Calculated properties

Task: estimate the r²SCAN result for Ba3Al2P4 (C2/c).
Answer: cell volume per atom 28 Å³ per atom

Task: estimate the r²SCAN result for MnPd19 (P4/mmm).
Answer: cell volume per atom 15 Å³ per atom

Q: What does r²SCAN give for RhFe3 (P4/mmm)?
A: The cell volume per atom is 13 Å³ per atom.

Task: estimate the r²SCAN result for BeCu2GeSe4 (I-42m).
Answer: cell volume per atom 20 Å³ per atom

Q: What does HSE06 give for SnSrLi2Te4 (I-42m)?
A: The cell volume per atom is 32 Å³ per atom.

Task: estimate the r2SCAN+D4 result for YTe5 (Cmcm).
Answer: cell volume per atom 37 Å³ per atom

Q: What does r2SCAN+rVV10 give for In2HgSe3 (R3m)?
A: The cell volume per atom is 30 Å³ per atom.

Task: estimate the r²SCAN result for α-LaB3O6.
Answer: cell volume per atom 11 Å³ per atom
In the lab, it shows a volume of 10.53 Å³/atom (diffraction).

Task: estimate the HSE06 result for Ag3NSeO3 (R3c).
Answer: cell volume per atom 16 Å³ per atom

Q: What does r²SCAN give for DyRu2Si2 (I4/mmm)?
A: The cell volume per atom is 16 Å³ per atom.
In experiments on it, the volume is 16.04 Å³/atom (diffraction).

Task: estimate the r²SCAN result for Hf2SiAs3 (P-4m2).
Answer: cell volume per atom 18 Å³ per atom

Task: estimate the PBE0 result for SmScO3 (Pnma).
Answer: cell volume per atom 13 Å³ per atom
As measured, it has a volume of 12.70 Å³/atom (diffraction).

Task: estimate the r²SCAN result for Rh2Bi5O12 (C2/m).
Answer: cell volume per atom 14 Å³ per atom

Q: What does HSE06 give for Mo5Cu4O17 (P-1)?
A: The cell volume per atom is 12 Å³ per atom.
In the lab, it shows a volume of 12.15 Å³/atom (diffraction).

Q: What does optB86b-vdW give for Sn3Se2S2 (C2/m)?
A: The cell volume per atom is 27 Å³ per atom.

Task: estimate the r²SCAN result for double perovskite RuGdBa2O6.
Answer: cell volume per atom 15 Å³ per atom

Q: What does r²SCAN give for Ag2Mg4La (I4/mmm)?
A: The cell volume per atom is 22 Å³ per atom.

Q: What does r²SCAN give for Co6Fe5TiDy (Imm2)?
A: The cell volume per atom is 13 Å³ per atom.

Task: estimate the r2SCAN+rVV10 result for KSrCu2Te4 (I4mm).
Answer: cell volume per atom 28 Å³ per atom

Q: What does HSE06 give for InCd2CuS4 (I-42m)?
A: The cell volume per atom is 23 Å³ per atom.

Q: What does r²SCAN give for Y4Ni3Al (Pmm2)?
A: The cell volume per atom is 21 Å³ per atom.

Task: estimate the HSE06 result for Si2CN4 (Aea2).
Answer: cell volume per atom 13 Å³ per atom

Q: What does r²SCAN give for skutterudite Sn3Ir2Se3 (R-3)?
A: The cell volume per atom is 23 Å³ per atom.

Task: estimate the r2SCAN+rVV10 result for InSb2S3 (P-3m1).
Answer: cell volume per atom 25 Å³ per atom